SiCl3F_ads → SiCl2F_ads + Cl_ads on silicon-terminated tetragonal MoSi2(112) was studied in r2SCAN+rVV10//rev-vdW-DF2 (remark: not checked against measurements), where its ΔE_rxn (species adsorbed separately) equals -1.42 eV.

Y on Si's site in α-quartz SiO2 (P3221) (charge +1, spin 1, about C1 symmetry, nucleus: O with 1 Si at 1.66 Å, with the most spin) was studied in HSE06 (remark: a lower, rearranged state exists), where its ¹⁷O principal hyperfine coupling constant (smallest in magnitude) equals 37.4 MHz, its ¹⁷O HFC principal value A_ii (second largest in magnitude) equals 43.2 MHz, its largest-magnitude principal value of the ¹⁷O hyperfine tensor equals -159 MHz and its core-polarisation term of the isotropic ¹⁷O HFCC equals 57.8 MHz.

Within scalar-relativistic r2SCAN, the He–Sc pair (neutral atoms, isolated) (lowest electronic state found, unrestricted calculation) is found to have a ⟨S²⟩ value at R = 0.6 Å of 3.75, a ⟨S²⟩ value at R = 0.7 Å of 3.75, a ⟨S²⟩ value at R = 0.8 Å of 0.77, a ⟨S²⟩ value at R = 0.9 Å of 0.77, a ⟨S²⟩ value at R = 1 Å of 0.81 and a ⟨S²⟩ value at R = 1.1 Å of 0.89.

Within HSE06 on r2SCAN geometries, an In atom (bonded to 5 O; 3.96 Å from the defect) at an O vacancy (charge 0; the missing O was bonded to 3 In and 1 Ga; nearest metals Ga at 1.4 Å, In at 1.8 Å, In at 2.3 Å, In at 2.9 Å and Ga at 3.7 Å) in a-InGaZnO (In:Ga:Zn = 3:2:1) (remark: such values missed their lab check, which had only other elements; a learned potential made the glass; the structure isn't a minimum in HSE06) is found to have a ¹¹⁵In quadrupolar coupling constant C_Q of 231 MHz.

Fe(CO)4⁺ formation from gaseous FeI(CO)4⁺ by neutral loss of I was studied in ωB97M-V//ωB97X-D3(BJ) (remark: not checked against measurements; far from the other functionals; a ground state's spin is unsure), where its ΔE_diss(0 K) equals 1.25 eV.

the elementary step HCOOH* + Cl* → HCOO* + HCl* on Ru(0001) was studied in r2SCAN+rVV10//rev-vdW-DF2 (remark: not checked against measurements), where its ΔE_rxn (species adsorbed separately) equals 0.95 eV.

Within r2SCAN, the recoil ejection of SiH2 from the surface of H-terminated Si(111) (one H per surface Si) after addition of 1.7 HCl per nm² (SiH2 with 2 Si-Si bonds to the surface given a translational kick straight out along the normal, its Si starting 0.93 Å under the highest atom, in a 1.15 nm² cell at 0 K) (remark: this method missed its lab check on differences between elements' cohesive energies) is found to have a single-point removal energy of neutral SiH2 with no geometry optimization of 5.00 eV.

Cd adatom on free-standing monovacancy graphene (one C atom missing) was studied in rev-vdW-DF2 on r2SCAN+rVV10 geometries (remark: not checked against measurements), where its through-plane migration barrier across the sheet from the landing site equals 4.26 eV.

the F_O defect in melt-quenched amorphous InGaZnO4 (quench rate: 270 K/ps) (parent site O, CN = 4: Ga 1.89 Å, Zn 2.04 Å, Zn 2.04 Å, Zn 2.10 Å, Fermi level: CBM, references: ½F2, ½O2) was studied in HISS (remark: a learned potential made the glass; not checked against measurements; one site in one model; may include the glass's own relaxation), where its defect formation energy, q = +1 equals -0.86 eV.

an isolated Au adatom on clean β-Si3N4(0001) was studied in HSE06+D3(BJ)//r2SCAN+rVV10 (remark: the same calculation in r2SCAN+rVV10 missed its lab check on metal adatoms; the surface is metastable, as it has a lower form), where its adsorption energy relative to the free atom (negative = bound) equals -2.504 eV.

Within rev-vdW-DF2//r2SCAN+rVV10, the reaction [CH3S]* + Mo(CO)6 → [CH3S]Mo(CO)5* + CO at a full inhibitor layer of methanethiol (bound by MeSH + OH* → CH3S* + H2O; 4.5 per nm²), less one molecule per cell, on amorphous Al2O3 with 7.2 OH per nm² (1.11 nm² cell) (remark: not checked against measurements; an unconfirmed saddle; one patch of a glass that a learned potential made; the slab has a lower form) is found to have a transition-state energy relative to the separated reactants of 0.54 eV and an E_a from the adsorbed state of 1.09 eV.

the surface reaction CHCHO_ads → HCO_ads + CH_ads over Ir(111) was studied in harmonic transition-state theory on optB88-vdW//rev-vdW-DF2 (remark: the same calculation in rev-vdW-DF2 missed its lab check on barriers), where its lg(k_fwd/s⁻¹) at 200 °C equals 6.1, its lg(k_fwd/s⁻¹) at 300 °C equals 7.3, its lg(k_fwd/s⁻¹) at 400 °C equals 8.1 and its log₁₀(k_−1/s⁻¹), reverse step, per site with θ = 1 for each reacting adsorbate, T = 300 °C equals 3.4.

Within scalar-relativistic LDA, the K–V pair (neutral atoms, isolated) (lowest electronic state found, relative to the separated-atom limit) (remark: not checked against measurements) is found to have an interaction energy at a separation of 1.8 Å of 1.878 eV, an interaction energy at a separation of 2 Å of 0.561 eV, an interaction energy at a separation of 2.2 Å of -0.024 eV, an interaction energy at a separation of 2.4 Å of -0.547 eV and an interaction energy at a separation of 2.6 Å of -0.859 eV.

Within r2SCAN-D4//ωB97X-D3(BJ), the gas-phase dissociative electron attachment e⁻ + InMe2(nPr) → InMe(nPr)⁻ + CH3 (remark: not checked against measurements) is found to have a thermochemical threshold at 0 K of 1.24 eV.

B at the Σ7 (321)[-111] symmetric tilt grain boundary in bcc Mo (interstitial, 1.08 solute atoms per nm²) was studied in LAK + Landauer transport (remark: the same calculation in r2SCAN missed its lab check on pure metals' clean boundaries; may not be converged), where its added area-specific resistance vs. the undoped boundary equals -0.010 fΩ m², its Sharvin-corrected specific resistance equals 0.792 fΩ m², its 1 − T̄ (T̄ = mean electron transmission probability) equals 47.6 % and its areal Landauer conductance equals 0.6007 ×10¹⁵ S/m².

Li2La2Si3 (Cmcm) (r²SCAN geometry, a < c < b setting) was studied in r2SCAN with spin–orbit coupling + Boltzmann transport with a constant mean free path (remark: the same calculation in r2SCAN missed its lab check; the mean Hall coefficient's sign depends on the scattering that is assumed; so anisotropic that a polycrystal's value can lie far from the mean), where its ordinary low-field Hall coefficient R_H for B ∥ a at 295 K (negative for electrons) equals -43.7 ×10⁻¹⁰ m³/C, its low-field Hall coefficient R_0 for H ∥ b at T = 295 K equals 10.4 ×10⁻¹⁰ m³/C, its ordinary weak-field Hall coefficient at 295 K with the field along the c axis (negative for electron-like carriers) equals 4.11 ×10⁻¹⁰ m³/C and its low-field ordinary Hall constant at 295 K, averaged over field directions (positive if hole-like) equals -9.73 ×10⁻¹⁰ m³/C.

gaseous Zr(OtBu)2 (name: bis(tert-butoxo)zirconium) was studied in ωB97M-V//ωB97X-D3(BJ) (remark: spin-contaminated), where its ground-state spin multiplicity (2S + 1) equals 1.

Within HSE06 ΔSCF on r2SCAN geometries, an In atom (neighbours O at 2.07, 2.22, 2.25, 2.26 and 2.31 Å; H at 1.88 Å; nearest metal Ga at 2.97 Å; 1.88 Å from the defect) at an O vacancy holding one H (charge -1; as H on metal; the missing O was bonded to 2 In and 1 Ga; nearest metals Ga at 1.6 Å, In at 1.9 Å, In at 2.3 Å, In at 3.2 Å and Zn at 3.3 Å) in a-InGaZnO (In:Ga:Zn = 1:2:1) (remark: not checked against measurements; a learned potential made the glass; metals trap two of the electrons, and in HSE06 such forms are almost never as stable as charge +1; without the cell's charged background, about 0.2 eV higher per unit of positive charge) is found to have a XPS chemical shift ΔE_b of the In 3d level relative to its mean in the defect-free film of 0.08 eV.

CsCl-type LuPd (Pm-3m) was studied in PBEsol (remark: not checked against measurements; the phonons aren't converged), where its resistivity–mean free path product, constant-λ approximation equals 8.31 ×10⁻¹⁶ Ω m².

Within r2SCAN, a vacancy of As in cubic BAs (F-43m) (in its lowest form at each charge) (remark: the same atoms are lower as another defect; not checked against measurements) is found to have a lowest principal value of the force dipole tensor at defect charge q = 0 (positive when it dilates the crystal) of -4.4 eV, a second-largest principal component of the elastic dipole tensor for charge state 0 (positive if the defect expands the lattice) of -3.0 eV and a highest principal component of the elastic dipole tensor, P_max (charge state 0, positive for expansion of the host) of 2.2 eV.

Within rev-vdW-DF2//r2SCAN+rVV10, the reaction Hf(tfac)4* + 4 H* (on O) → Hf vacancy holding 4 H + Hf(tfac)4(g) (tfac = trifluoroacetylacetonate) at a top Hf atom (originally bonded to 6 O) on clean (-111) facet of m-HfO2 (simulation cell with a 1.31 nm² cross-section parallel to the surface) (remark: not checked against measurements; a state may be metastable; crowded by its periodic images) is found to have an energy required for desorption of the etch product of 3.65 eV.

In experiments on SrPd2P2 (I4/mmm), a = 4.234 Å (powder X-ray diffraction). Within r2SCAN, SrPd2P2 (I4/mmm) is found to have a unit-cell edge length a of 4.248 Å and a cell length c of 9.774 Å.

the surface reaction CoI(ads) → Co(ads) + I(ads) on Si-terminated CoSi2(111) was studied in r2SCAN+rVV10//rev-vdW-DF2 (remark: the same calculation in rev-vdW-DF2 missed its lab check), where its activation barrier relative to the adsorbed reactant equals 0.31 eV.

Within r2SCAN + Boltzmann transport with a constant mean free path, B2 MgTl (Pm-3m) (r2SCAN structure) (remark: this method missed its lab check; the bands' parts of the mean Hall coefficient nearly cancel, so unequal scattering could change even its sign) is found to have a n_H(295 K) from the magnitude of the mean Hall coefficient of 12.4 ×10²² cm⁻³ and a Hall mobility at 295 K normalized to a 1 nm mean free path of 0.572 cm² V⁻¹ s⁻¹.